Within GGA-PBE, a (10-10) slab of trigonal CoNi₂Si₆ (P-3m1, No. 164) (6.6 Å thin film) is found to have a density of electronic states g(E) within roughly 0.2 eV on either side of the Fermi level of 0.530 states/eV per atom.
As measured, CaCo2P2 (I4/mmm) has an ordered moment of 0.32 μB (collapsed tetragonal, powder, for Co, neutron diffraction). Within GGA-PBEsol, tetragonal CaCo₂P₂ (I4/mmm, No. 139) is found to have a density of electronic states g(E) within roughly 0.2 eV on either side of the Fermi level of 0.572 states/eV per atom, a spin polarisation in the vicinity of the Fermi level of 27.47 % and a largest on-site spin moment of 0.516 μB.
Within GGA-PBE, the (001) surface of Ti2NbN3 (I4/mmm) (12.9 Å film) is found to have a density of electronic states g(E) within roughly 0.2 eV on either side of the Fermi level of 0.487 states/eV per atom.
Within BLYP, a (110) slab of cubic ScHfCo₂ (Fm-3m, No. 225) (8.9 Å thin film) is found to have a density of electronic states g(E) within roughly 0.2 eV on either side of the Fermi level of 0.714 states/eV per atom, a spin polarisation in the vicinity of the Fermi level of -3.28 % and a largest on-site spin moment of 0.141 μB.
Within GGA-PBEsol, a (111) surface slab of Ag (around 9 angstroms thick, outermost silver swapped out for iron) is found to have a density of electronic states g(E) within roughly 0.2 eV on either side of the Fermi level of 1.345 states/eV per atom, a spin polarisation in the vicinity of the Fermi level of -76.08 % and a largest on-site spin moment of 2.945 μB.
Within revPBE, a (001) film of Si2C3 (about 8 Å thick, with Sn for the outermost Si) is found to have a density of electronic states g(E) within roughly 0.2 eV on either side of the Fermi level of 0.201 states/eV per atom.
Within GGA-PBE, a (11-20) slab of hexagonal LaNiSnH₂ (P6₃/mmc, No. 194) (4.4 Å thin film) is found to have a density of electronic states g(E) within roughly 0.2 eV on either side of the Fermi level of 0.745 states/eV per atom.
Within GGA-PBEsol, PdNiGe (P4/nmm) is found to have a density of electronic states g(E) within roughly 0.2 eV on either side of the Fermi level of 0.163 states/eV per atom.
Within DFT-LDA, a (010) slab of FeB-type TiSi (Pnma, No. 62) (5.4 Å thin film) is found to have a density of electronic states g(E) within roughly 0.2 eV on either side of the Fermi level of 0.623 states/eV per atom.
An ultrathin sheet of tetragonal CuSe (P4/nmm, No. 129) (1L) was studied in r2SCAN+D3(BJ), where its density of electronic states g(E) within roughly 0.2 eV on either side of the Fermi level equals 0.634 states/eV per atom.
Within GGA-PBE, a (010) slab of orthorhombic ZrNiSi₂ (Pmn2₁, No. 31) (5.7 Å thin film) is found to have a density of electronic states g(E) within roughly 0.2 eV on either side of the Fermi level of 0.590 states/eV per atom.
Within vdW-DF-cx, a (110) slab of tetragonal NiRu (P4/mmm, No. 123) (5.4 Å thin film) is found to have a density of electronic states g(E) within roughly 0.2 eV on either side of the Fermi level of 1.648 states/eV per atom.
Within GGA-PBEsol, a (11-20) slab of rhombohedral CuTiO₂ (R-3m, No. 166) (4.4 Å thin film) is found to have a density of electronic states g(E) within roughly 0.2 eV on either side of the Fermi level of 0.351 states/eV per atom.
Within vdW-DF-cx, a (110) slab of orthorhombic TiSiGe (F222, No. 22) (6.4 Å thin film) is found to have a density of electronic states g(E) within roughly 0.2 eV on either side of the Fermi level of 0.475 states/eV per atom.
Within r2SCAN+rVV10, anti-NiAs-type NbN is found to have a density of electronic states g(E) within roughly 0.2 eV on either side of the Fermi level of 0.299 states/eV per atom and an average electron speed at the Fermi level of 4.238 10⁵ m/s.
Within GGA-PBEsol, a (001) slab of tetragonal HfSnSe₄ (I4₁/a, No. 88) (6.9 Å thin film) (remark: doubtful) is found to have a density of electronic states g(E) within roughly 0.2 eV on either side of the Fermi level of 0.291 states/eV per atom.
Within WC, orthorhombic Si₅C (Imm2, No. 44) is found to have a density of electronic states g(E) within roughly 0.2 eV on either side of the Fermi level of 0.076 states/eV per atom.
The (10-10) surface of TiS (P63/mmc) (11.3 Å film) was studied in GGA-PBE, where its density of electronic states g(E) within roughly 0.2 eV on either side of the Fermi level equals 0.895 states/eV per atom.
The (100) surface of TiNbO4 (I-4m2) (3.9 Å film) was studied in RPBE, where its density of electronic states g(E) within roughly 0.2 eV on either side of the Fermi level equals 0.360 states/eV per atom.
hR3-CaSi₂ was studied in r²SCAN, where its density of electronic states g(E) within roughly 0.2 eV on either side of the Fermi level equals 0.235 states/eV per atom and its average electron speed at the Fermi level equals 3.896 10⁵ m/s.
Within r²SCAN, a (100) slab of ThCr2Si2-type YIr₂Si₂ (10.0 Å thin film) is found to have a density of electronic states g(E) within roughly 0.2 eV on either side of the Fermi level of 0.462 states/eV per atom.
Within GGA-PBEsol, a (100) slab of monoclinic ordered W₀.₅Mo₀.₅Si₂ (C2/m, No. 12) (11.8 Å thin film) is found to have a density of electronic states g(E) within roughly 0.2 eV on either side of the Fermi level of 0.438 states/eV per atom.
Within r²SCAN, a (0001) slab of tistarite (Ti₂O₃) (9.3 Å thin film) is found to have a density of electronic states g(E) within roughly 0.2 eV on either side of the Fermi level of 0.999 states/eV per atom.
A (10-10) surface slab of NiTe₂ (around 10 angstroms thick, outermost tellurium swapped out for iodine) was studied in GGA-PBE, where its density of electronic states g(E) within roughly 0.2 eV on either side of the Fermi level equals 0.458 states/eV per atom.
A (10-11) slab of trigonal MgAl₂ (P-3m1, No. 164) (5.1 Å thin film) was studied in BLYP, where its density of electronic states g(E) within roughly 0.2 eV on either side of the Fermi level equals 0.390 states/eV per atom.
Within GGA-PBEsol, a (10-10) surface slab of CrGeTe₂ (about 11 Å thick, orientation given in the ordered crystal's axes, with sulfur in place of the outermost tellurium) is found to have a density of electronic states g(E) within roughly 0.2 eV on either side of the Fermi level of 0.362 states/eV per atom, a spin polarisation in the vicinity of the Fermi level of 98.84 % and a largest on-site spin moment of 3.491 μB.
Within r²SCAN, a (001) slab of monoclinic Cr₃Te₄ (18.4 Å thin film) is found to have a density of electronic states g(E) within roughly 0.2 eV on either side of the Fermi level of 0.349 states/eV per atom, a spin polarisation in the vicinity of the Fermi level of 91.40 % and a largest on-site spin moment of 3.538 μB.
Within RPBE, the (010) surface of PdNiGeSi (Pmc21) (11.8 Å film) is found to have a density of electronic states g(E) within roughly 0.2 eV on either side of the Fermi level of 0.412 states/eV per atom.
Within GGA-PBEsol, a (110) slab of tetragonal ZrVC₂ (P4/mmm, No. 123) (4.4 Å thin film) is found to have a density of electronic states g(E) within roughly 0.2 eV on either side of the Fermi level of 0.628 states/eV per atom.
The (101) surface of L10 CoPt (P4/mmm) (10.9 Å film) was studied in GGA-PBE, where its density of electronic states g(E) within roughly 0.2 eV on either side of the Fermi level equals 1.191 states/eV per atom, its spin polarisation in the vicinity of the Fermi level equals -67.06 % and its largest on-site spin moment equals 1.961 μB.
A (010) slab of orthorhombic Mn₃S₂Se (Immm, No. 71) (4.9 Å thin film) was studied in DFT-LDA (remark: doubtful), where its density of electronic states g(E) within roughly 0.2 eV on either side of the Fermi level equals 0.790 states/eV per atom.
Within DFT-LDA, monoclinic NbWSi₄ (C2/m, No. 12) is found to have a density of electronic states g(E) within roughly 0.2 eV on either side of the Fermi level of 0.261 states/eV per atom.